Calculated properties

When Ti4WC4N (space group R-3m) is calculated with LDA, the DOS within ~0.2 eV of E_F is 0.346 states/eV per atom.
We ran TM on Mo3W5 (space group #229) (on the lattice of Nb3W5) and found that its DOS within ~0.2 eV of E_F is 0.520 states/eV per atom.
When Fe2Ga2O5 (space group #164) (spins ferromagnetic) is calculated with HSE06, the DOS within ~0.4 eV of E_F is 0.135 states/eV per atom, the degree of spin polarisation around E_F is -88.17 % and the largest local spin magnetic moment μ_spin is 3.646 μ_B.
When YAlI (space group #164) is calculated with vdW-DF2, the heat of formation is -1.11 eV/atom.
We ran r²SCAN on Sc2FeRuCo4C2 (space group #139) and found that its net magnetic moment μ is 0.41 Bohr magnetons per atom.
We ran HSE03 on CdHgZn3Se5 (space group Imm2) (+3% biaxial strain in the (001) plane, other dimensions held) and found that its calculated electronic band gap is 1.12 eV.
When CBr4N2S3 (space group Pna21) (at 3 GPa) is calculated with HSE06+D3(BJ), the effective mass of electrons is 3.18 mₑ.
We ran r²SCAN on a two-dimensional crystal of Sn2SeTe and found that its valence band maximum below the vacuum level is 4.18 eV.
When Cd4SSe2Te (space group #38) (at 8 GPa) is calculated with evGW@r2SCAN, the calculated lowest direct bandgap is 1.445 eV.
When C6H8N10O10 (space group P-1) (at 6 GPa) is calculated with r2SCAN+D3(BJ), the volume per atom is 8.2 Å3/atom. Experiment gives C6H8N10O10 (P-1) at ambient pressure a volume of 10.11 Å³/atom (173 K, diffraction).
We ran HSE06 on ZrTi2Pt3Si3 (space group #156) (+1% biaxial strain in the (0001) plane) and found that its volume per atom is 17.6 Å3/atom.
When ZrMo2O8 (space group P-3m1) (at 6 GPa) is calculated with r2SCAN0, the calculated lowest direct bandgap is 5.478 eV.
When Fe2Se3O12 (space group P21/c) is calculated with PBEsol (remark: not the ground state), the minimum optical phonon frequency ω_min at the Γ point (imaginary modes negative) is 49.81 1/cm.
We ran CAM-B3LYP on B-Ta2O5 (space group #15) (+2.25% uniaxial strain along [100], other dimensions held) and found that its calculated electronic band gap is 7.62 eV. Measurements on unstrained Ta2O5 (phase not stated) find a band gap of 4.2 eV (300 K).
We ran rVV10 on MgZn2Cl6 (space group #12) (remark: doubtful) and found that its directional harmonic mean hole mass ⟨1/m_h*⟩⁻¹ is 1.505 mₑ.
When Ni2CuAl (space group #123) is calculated with PBEsol, the heat of formation is -0.42 eV/atom. When Ni2CuAl (alloy, Pm-3m) is measured, the formation enthalpy is -155.6 kJ/mol (high-temperature direct reaction calorimetry).
We ran r²SCAN on AgCu8 (space group #162) and found that its heat of formation is 0.05 eV/atom.
When NaGaHfTe4 (space group Cm) is calculated with SevenNet-0 (machine-learned potential) (remark: without LO-TO splitting), the highest-frequency Γ mode without LO–TO splitting is 165 1/cm.
We ran PBEsol on RbMgIrCl6 (space group P312) and found that its C33 is 24.24 GPa, its C44 is 7.27 GPa, its median of the optical transition energies is 8.684 eV, its VRH Poisson's ratio is 0.306, its longitudinal acoustic velocity (polycrystalline average) is 3.074 km/s and its polycrystalline transverse sound velocity is 1.625 km/s.
When Cs2AgCuBr6 (space group #139) (+1% biaxial strain in the (001) plane) is calculated with PBEsol, the strain-induced change in total energy is 0.953 meV atom⁻¹ and the avg. in-plane stress (+ = tension) is 0.527 GPa.
We ran PBEsol on B-type Sc2O3 (space group C2/m) and found that its calculated lowest direct bandgap is 3.762 eV. As measured, Sc2O3 (cubic, Ia-3) has a band gap of 6.0 eV.
When InAl3As2Bi2 (space group #156) is calculated with r²SCAN, the heat of formation is -0.19 eV/atom.
When RhPtAl2 (space group #225) is calculated with PBEsol+DMFT, the largest lasting magnetic moment of any d shell in the paramagnetic regime is 0.125 μ_B, the max. d-shell μ_inst is 1.107 μ_B and the quasiparticle mass enhancement 1/Z is 1.088.
When NaS (space group Cmce) is calculated with PBEsol (remark: doubtful: it relaxed to a cell whose proportions differ from the given one's by over 8%), the effective mass of electrons is 0.56 mₑ.
We ran LDA on CuInSn6 (space group #148) (-2.4% uniaxial strain along [1-100]) and found that its volume per atom is 25.0 Å3/atom.
When FeCo2Sn (space group #123) (+1.6% biaxial strain in the (001) plane) is calculated with PBEsol+SOC, the net magnetic moment μ is 1.34 Bohr magnetons per atom. Measurements on FeCo2Sn (Fm-3m) find a saturation moment per atom of 1.295 μB (film, 5 K, magnetometry).
We ran r²SCAN on TiSiC2 (space group #160) (R3m order with 50% unlike pairs) and found that its energy measured from that of the R3m ordering with an unlike-pair fraction of 25% is 45.39 meV atom⁻¹.
We ran vdW-DF2 on NiCo6Ge (space group #187) (-1.5% biaxial strain in the (0001) plane) and found that its net magnetic moment μ is 1.16 Bohr magnetons per atom.
When Ba3Ce4O9 (space group #146) is calculated with MACE-MPA-0 (machine-learned potential), the minimum optical phonon frequency ω_min at the Γ point (imaginary modes negative) is 44.34 1/cm.
We ran PBEsol on LaZnGe (space group #194) and found that its minimum optical phonon frequency ω_min at the Γ point (imaginary modes negative) is 68.58 1/cm.
We ran HSE06 on Ag2CdSiS2Se2 (space group #5) and found that its calculated electronic band gap is 1.74 eV.
We ran PBEsol on Bi2AsTe (space group R-3m) (remark: doubtful) and found that its DOS within ~0.2 eV of E_F is 0.581 states/eV per atom and its avg. Fermi velocity v_F is 9.396 10⁵ m/s.